{"formula": "orthorhombic Ti5C4N", "sg": "Immm", "case": "+2.25% isotropic strain within the (010) plane", "xc": "GFN1-xTB (tight binding)", "atomic volume [Å³/atom]": 10}
{"formula": "monoclinic C4H9PO4S", "sg": "Pc", "xc": "DD-r2SCANH", "calculated minimum direct band gap [eV]": 7.641}
{"formula": "tetragonal Sr2FeTaO6", "sg": "P4/mmm", "lab value": "Sr2FeTaO6 (P21/c): volume 12.57 Å³/atom (diffraction)", "xc": "DFT (PBEsol)", "atomic volume [Å³/atom]": 12}
{"formula": "orthorhombic W3VN4", "sg": "Fmm2", "xc": "SevenNet-l3i5 (machine-learned potential)", "arithmetic mean of the Voigt and Reuss shear moduli [GPa]": 105.4, "Young's modulus E in the Hill approximation [GPa]": 286.6, "Poisson's ratio νH in the Hill approximation": 0.360, "polycrystalline longitudinal elastic wave velocity vl [km/s]": 5.957, "transverse sound velocity vt of the polycrystalline aggregate [km/s]": 2.789, "ΘD (elastic) [K]": 432.6}
{"formula": "triclinic Ge2SnSi3C6", "sg": "P1", "xc": "hybrid DFT (HSE06)", "calculated bandgap energy [eV]": 0.9}
{"formula": "rhombohedral Ru2Te3", "sg": "R-3", "xc": "hybrid DFT (HSE06)", "calculated bandgap energy [eV]": 0.0}
{"formula": "cubic Ca3IrO6", "sg": "Fm-3m", "xc": "DFT (PBEsol)", "remark": "doubtful", "atomic volume [Å³/atom]": 13}
{"formula": "orthorhombic Ca4AgGeN2", "sg": "Amm2", "xc": "SOGGA", "DOS near EF (about ±0.2 eV) [states/eV per atom]": 0.199}
{"formula": "monoclinic Hg3Bi3Te5Se", "sg": "Cm", "xc": "DFT (PBEsol)", "remark": "without LO-TO splitting", "highest Γ-point phonon frequency [cm-1]": 114}
{"formula": "trigonal NiAg2CuIn2", "sg": "P3m1", "xc": "DFT (r2SCAN)", "atomic volume [Å³/atom]": 16}
{"formula": "Ca4S3", "sg": "R-3m", "xc": "PET-OMat-S (machine-learned potential)", "C44 [GPa]": 24.99, "Poisson's ratio νH in the Hill approximation": 0.226, "polycrystalline longitudinal elastic wave velocity vl [km/s]": 5.794, "transverse sound velocity vt of the polycrystalline aggregate [km/s]": 3.447, "ΘD (elastic) [K]": 382.3}
{"formula": "hexagonal PbRuO3", "sg": "P63/mmc", "xc": "DFT (PBEsol)", "formation energy per atom [eV atom⁻¹]": -1.0}
{"formula": "Mg2Cd3S2Te3", "sg": "R3m", "case": "on the lattice of Mg2Zn3S2Te3", "xc": "hybrid DFT (HSE06)", "calculated bandgap energy [eV]": 1.4}
{"formula": "rhombohedral BeHgZn2S4", "sg": "R3m", "xc": "DFT (PBEsol)", "atomic volume [Å³/atom]": 19}
{"formula": "rhombohedral Sc2InGaO6", "sg": "R3", "case": "+0.75% strain applied along the [11-20] axis", "xc": "MACE-MPA-0 (machine-learned potential)", "atomic volume [Å³/atom]": 12}
{"formula": "tetragonal NbCo3Ge2", "sg": "P4/mmm", "xc": "DFT (r2SCAN)", "remark": "doubtful", "R(589 nm) [%]": 50.95, "refractive index n (λ = 589 nm)": 3.600, "extinction coefficient κ (λ = 589 nm)": 2.864, "refractive index n (λ = 193 nm)": 2.169, "extinction coefficient κ (λ = 193 nm)": 3.083}